MnBa₂S₃ [Pnma] | PBEsol+DMFT (remark: not the ground state) | largest long-lived d-shell local moment in the paramagnetic state 4.720 Bohr magnetons | highest instantaneous on-site magnetic moment of the d electrons 4.750 Bohr magnetons
FeCuAl [P4/nmm], spins parallel | SCAN+rVV10 | magnetic moment per atom 0.7 μ_B/atom
AgCuAl2Se4 [Amm2] | r2SCAN+D4 | energy relative to the ordered I-42m structure 10.62 meV/atom
Pb4H6Cl10Si4 [P-1] | rVV10 | cell volume per atom 25 A^3/atom
Ni₃PdTi₂HfP₄ [Pm], under 6 GPa | rev-vdW-DF2 | mean density of states in a window of roughly ±0.4 eV centred on EF 0.365 states/eV per atom
Fr₃HBr₂ [P-3m1] | HSEsol | elastic stiffness coefficient c33 16.36 GPa | elastic stiffness coefficient c44 9.24 GPa | νH 0.281 | longitudinal sound speed in the polycrystalline material 1.840 km s⁻¹ | vt (polycrystal) 1.015 km s⁻¹ | ΘD (elastic) 95.36 K
InCu₃Ag [P-1] | PET-OMat-S (machine-learned potential) (remark: without LO-TO splitting) | highest Γ-point phonon frequency 263 cm⁻¹
OsSrF₆ [R-3], fixed BaOsF₆ cell | PBEsol | maximum site-projected spin moment 1.152 Bohr magnetons
Al₄Pd₂Mn [R-3m] | HSE06 | magnetic moment per atom 0.5 μ_B/atom
AlNbTi₂ [P4/mmm] | HSE12s | mean density of states in a window of roughly ±0.2 eV centred on EF 0.779 states/eV per atom | avg. Fermi velocity vF 4.597 10⁵ m/s
Ge4STe3 [R3m] | r2SCAN | conduction-band effective mass 0.27 m_e
SbTaO₄ [Cmc2₁] | rMGGAC | hole eff. mass (directional harmonic avg.) 2.356 m_e
Rh₃Li₂NaTe₆ [R-3] | TASK | hole eff. mass (directional harmonic avg.) 0.588 m_e
Pt₃Ti [Pmmn] | revTPSS (remark: doubtful: it includes the strain energy of another functional's geometry) | heat of formation -0.8 eV atom⁻¹
CuPt₈ [I4/mmm] | GFN1-xTB (tight binding) | Voigt–Reuss–Hill shear modulus 15.12 GPa | Hill Young's modulus EH 44.10 GPa | elastic stiffness coefficient c11 196.9 GPa | elastic stiffness coefficient c12 169.1 GPa | elastic stiffness coefficient c13 163.0 GPa | elastic stiffness coefficient c33 199.1 GPa
AgS₂O₅ [C2/c] | HSE06+D3(BJ) | calculated band gap Eg 0.0 eV
Al₂NiS₄ [C2/m] | PBEsol | bulk modulus 91 GPa
SrNi2O6 [P-31m] | TM | magnetic moment per atom 0.2 μ_B/atom
V2Pt3S3Se7 [P3m1] | r2SCAN+D3(BJ) | mean density of states in a window of roughly ±0.4 eV centred on EF 0.435 states/eV per atom | electron spin polarization in an energy window around EF 66.75 % | maximum site-projected spin moment 1.590 Bohr magnetons
Ni₄VTa [Pmmn] | r2SCAN | density ρ 10.67 g cm⁻³ | ⟨dNN⟩ 2.476 Å | length of lattice vector a 3.110 Å | b-axis lattice constant 7.720 Å | lattice parameter c 6.052 Å | mean Ta-site bond distance (CN = 12) 2.647 Å
AlGa₂Ni₄Lu [R-3m], -1% (10-10) biaxial strain | WC | mean density of states in a window of roughly ±0.2 eV centred on EF 0.486 states/eV per atom
YSc3Sb3Te [Immm], Immm order with 42% unlike pairs | PET-OMat-S (machine-learned potential) | cell volume per atom 27 A^3/atom
TaNb11 [Immm], +0.5% biaxial strain in the (010) plane | r2SCAN | mean density of states in a window of roughly ±0.4 eV centred on EF 1.391 states/eV per atom | E_strain 0.331 meV/atom | direction-averaged in-plane stress σip (positive for tension) 0.681 GPa
C₄H₁₀ [P2₁/c], under 4 GPa | r2SCAN+D3(BJ) (remark: doubtful) | conduction-band effective mass 1.88 m_e
Se₂S [P2₁], -2.4% (001) biaxial strain | r2SCAN+D3(BJ) (remark: doubtful: it relaxed to a cell whose proportions differ from the given one's by over 8%) | hole eff. mass (directional harmonic avg.) 0.862 m_e | E_strain 2.740 meV/atom | direction-averaged in-plane stress σip (positive for tension) -0.634 GPa
CoTeBr [P2₁/m] | SCAN | calculated band gap Eg 0.8 eV
L10 IrV [P4/mmm] | MACE-MPA-0 (machine-learned potential) | Voigt–Reuss–Hill shear modulus 116.9 GPa | Hill Young's modulus EH 305.2 GPa | elastic stiffness coefficient c11 475.6 GPa | elastic stiffness coefficient c12 110.9 GPa | elastic stiffness coefficient c13 193.1 GPa | elastic stiffness coefficient c33 412.9 GPa
SnGa₅Ba₅ [P-6m2], +3.6% biaxial strain parallel to (0001), zero out-of-plane strain | rev-vdW-DF2 | mean density of states in a window of roughly ±0.4 eV centred on EF 0.446 states/eV per atom
RaCaScPO6 [F-43m] | PET-MAD-S 1.6 (machine-learned potential) | cell volume per atom 12 A^3/atom
Cr₃B₄ [Immm] | MACE-MPA-0 (machine-learned potential) | cell volume per atom 8 A^3/atom [experimental value: volume 8.20 Å³/atom (diffraction)]
MnPd2Ga [Fm-3m] | PBEsol | cell volume per atom 14 A^3/atom
Bi₂Sr₃O₈ [R-3m] | PBE0 | calculated direct band gap 3.604 eV